vdW-DF2 run on LaFCl2 in R3m, under uniaxial strain of +0.5% in the [1-100] direction finished: volume = 25 Å3/atom
r2SCAN+rVV10 run on RbCO in I4/mmm finished: volume = 18 Å3/atom
r2SCAN run on TiMoIr4Ag2 in P-4m2 finished: volume = 15 Å3/atom
HSE06 run on GaInSb2 in P3m1 finished: volume = 32 Å3/atom
PET-OMat-S (machine-learned potential) run on Sn2S2SeTe in P21/m (remark: doubtful: it relaxed to a cell whose proportions differ from the given one's by over 8%) finished: volume = 31 Å3/atom
MACE-MPA-0 (machine-learned potential) run on WPd6Au2 in C2/m finished: volume = 16 Å3/atom
r2SCAN+D3(BJ) run on InTe in Fm-3m, under uniaxial strain of +2% in the [110] direction finished: volume = 30 Å3/atom [lab value: unstrained InTe (Fm-3m): volume = 29.22 Å³/atom (diffraction)]
HSE06 run on Al5NAs2Sb2 in R3m finished: volume = 23 Å3/atom
EAM (force field) run on NiTa in Pm-3m finished: volume = 14 Å3/atom
MACE-MPA-0+D3(BJ) (machine-learned potential) run on Cd4MgS3Te2 in R3m, under uniaxial strain of -3% in the [0001] direction finished: volume = 28 Å3/atom
PBEsol run on U2Nb in P6/mmm finished: volume = 18 Å3/atom
r2SCAN run on LiS in P63/mmc finished: volume = 16 Å3/atom
PBEsol run on CuLaF6 in R-3m finished: volume = 12 Å3/atom
rev-vdW-DF2 run on MgCaPF in P4/nmm finished: volume = 18 Å3/atom
HSE06 run on ZnIn3AsSe4 in P1 finished: volume = 28 Å3/atom
PBEsol run on Pb2HgMgAs4 in I-4, (001) plane strained biaxially by +1% finished: volume = 30 Å3/atom